Computed values

AM05 predicts that hexagonal dilithium peroxide (-1.5% biaxial strain in the (11-20) plane) has a volume of 8 Å³ per atom. When unstrained LiO (P63/mmc) is measured, the volume is 8.37 Å³/atom (diffraction).